We ran DFT (r2SCAN) on NbRh3 in Pm-3m (on the lattice of HfRh3) and found that its electrical resistivity at 300 K is 10.4 μΩ-cm.
We ran DFT (r2SCAN) on V in Im-3m (at 4 GPa) (remark: doubtful) and found that its electrical resistivity at 300 K is 31.3 μΩ-cm. Measurements on V (bcc, Im-3m) at ambient pressure find a resistivity of 19.5 μΩ cm (283 K).
We ran DFT (PBEsol) on fcc Pt (under biaxial strain of +1.5% in the (001) plane) and found that its electrical resistivity at 300 K is 8.7 μΩ-cm. Experimentally, unstrained Pt (Fm-3m) has a resistivity of 11 μΩ cm (bulk).
We ran DFT (PBEsol) on Cu3Sn in P63/mmc (on the lattice of Ni3Sn) and found that its electrical resistivity at 300 K is 4.3 μΩ-cm. In experiments on unstrained Cu3Sn (Cmcm), the resistivity is 8.93 μΩ cm (polycrystal, 295 K, van der Pauw).
When B2 ZrRu in Pm-3m (at 4 GPa) is calculated with DFT (r2SCAN), the electrical resistivity at 300 K is 5.9 μΩ-cm.
We ran DFT (PBEsol) on tetragonal YPd2Si2 in I4/mmm and found that its electrical resistivity at 300 K is 15.0 μΩ-cm.
When fluorite-type CoSi2 in Fm-3m is calculated with DFT (PBEsol), the electrical resistivity at 300 K is 9.1 μΩ-cm. Measurements on it find a resistivity of 15 μΩ cm (single crystal, 298 K, high residual resistivity from defects).
We ran DFT (r2SCAN) on hexagonal ordered W0.5Mo0.5N in P-6m2 (fixed TiMoN2 cell) and found that its electrical resistivity at 300 K is 27.1 μΩ-cm.
When B2 RuGa in Pm-3m is calculated with DFT (PBEsol), the electrical resistivity at 300 K is 11.2 μΩ-cm.
When W in Im-3m (+2% biaxial strain in the (111) plane) is calculated with DFT (r2SCAN), the electrical resistivity at 300 K is 5.6 μΩ-cm. As measured, unstrained W (Im-3m) has a resistivity of 5.49 μΩ cm (bulk).
When cubic ZrC in Fm-3m (fixed TaC cell) is calculated with DFT (PBEsol), the electrical resistivity at 300 K is 7.5 μΩ-cm. As measured, unstrained ZrC (cubic, Fm-3m) has a resistivity of 70 μΩ cm.
We ran DFT (PBEsol) on trigonal NiCuSn2 in P-3m1 and found that its electrical resistivity at 300 K is 6.5 μΩ-cm.
We ran DFT (PBEsol) on trigonal TaHfC2 in P-3m1 and found that its electrical resistivity at 300 K is 33.3 μΩ-cm.
We ran DFT (PBEsol) on cubic ZrN (external pressure of 2.5 GPa) and found that its electrical resistivity at 300 K is 10.8 μΩ-cm. In experiments on ZrN (cubic (A1), Fm-3m) at ambient pressure, the resistivity is 13.6 μΩ cm.
When rock-salt YAs is calculated with DFT (PBEsol), the electrical resistivity at 300 K is 20.2 μΩ-cm.
When rock-salt TiN in Fm-3m is calculated with DFT (r2SCAN), the electrical resistivity at 300 K is 16.9 μΩ-cm. As measured, TiN (Fm-3m) has a resistivity of 21.7 μΩ cm (face-centred cubic).
We ran DFT (PBEsol) on PtCu3 in Pmmm and found that its electrical resistivity at 300 K is 3.3 μΩ-cm. As measured, PtCu3 (disordered fcc (A1), Fm-3m) has a resistivity of 1.8 μΩ cm (298 K, phonon part only, residual resistivity subtracted).
When B2 AuMg in Pm-3m is calculated with DFT (r2SCAN), the electrical resistivity at 300 K is 5.8 μΩ-cm.
We ran DFT (r2SCAN) on fluorite-type LaH2 in Fm-3m ((001) biaxial strain, ε∥ = +3%, ε⊥ = 0) and found that its electrical resistivity at 300 K is 26.0 μΩ-cm. Experiment gives unstrained LaH2 (Fm-3m) a resistivity of 30 μΩ cm (295 K).
When rock-salt ScAs is calculated with DFT (r2SCAN), the electrical resistivity at 300 K is 17.4 μΩ-cm. When it is measured, the resistivity is 219 μΩ cm (powder, 300 K, four-lead).
We ran DFT (PBEsol) on rock-salt TiC in Fm-3m (-1% uniaxial strain along [111]) and found that its electrical resistivity at 300 K is 11.9 μΩ-cm. Experiment gives unstrained TiC (Fm-3m) a resistivity of 50 μΩ cm (293 K, density 4.5 g/cm3).
We ran DFT (r2SCAN) on B2 MgAg ((001) biaxial strain, ε∥ = +4.5%, ε⊥ = 0) and found that its electrical resistivity at 300 K is 5.2 μΩ-cm. In the lab, unstrained MgAg (Pm-3m) shows a resistivity of 4.873 μΩ cm.
When hcp Mg in P63/mmc is calculated with DFT (r2SCAN), the electrical resistivity at 300 K is 4.1 μΩ-cm. Experiment gives it a resistivity of 4.4 μΩ cm (hcp).
When AlB2-type ScB2 (under biaxial strain of +0.8% in the (10-10) plane) is calculated with DFT (r2SCAN), the electrical resistivity at 300 K is 9.2 μΩ-cm. As measured, unstrained ScB2 (P6/mmm) has a resistivity of 15 μΩ cm (295 K).
We ran DFT (r2SCAN) on Heusler TiRu2Al in Fm-3m and found that its electrical resistivity at 300 K is 23.7 μΩ-cm.
We ran DFT (r2SCAN) on cubic Ni3Si in Pm-3m (uniaxially strained by +1.6% along [111]) (remark: doubtful) and found that its electrical resistivity at 300 K is 39.2 μΩ-cm. Measurements on unstrained Ni3Si (Pm-3m) find a resistivity of 93 μΩ cm (293 K).
We ran DFT (PBEsol) on alpha-Hf (under +1.5% shear between [0001] and [11-20]) and found that its electrical resistivity at 300 K is 30.4 μΩ-cm. In the lab, unstrained Hf (hcp, P63/mmc) shows a resistivity of 35.1 μΩ cm (293 K).
We ran DFT (r2SCAN) on fcc Au (under biaxial strain of +2% in the (001) plane) and found that its electrical resistivity at 300 K is 2.9 μΩ-cm. In the lab, unstrained Au (fcc, Fm-3m) shows a resistivity of 2.35 μΩ cm (293 K).
When B2 ScRu is calculated with DFT (r2SCAN), the electrical resistivity at 300 K is 6.7 μΩ-cm.
We ran DFT (PBEsol) on beta-Sn in I4_1/amd (under biaxial strain of +2% in the (001) plane) and found that its electrical resistivity at 300 K is 10.6 μΩ-cm. Experimentally, unstrained Sn (body-centered tetragonal, I41/amd) has a resistivity of 11 μΩ cm (293 K).
When delta′-NbN in P6_3/mmc (under biaxial strain of +1.2% in the (0001) plane) is calculated with DFT (r2SCAN), the electrical resistivity at 300 K is 18.4 μΩ-cm. Measurements on unstrained NbN (fcc, Fm-3m) find a resistivity of 78 μΩ cm.
When WMoN in R3m is calculated with DFT (PBEsol), the electrical resistivity at 300 K is 31.8 μΩ-cm.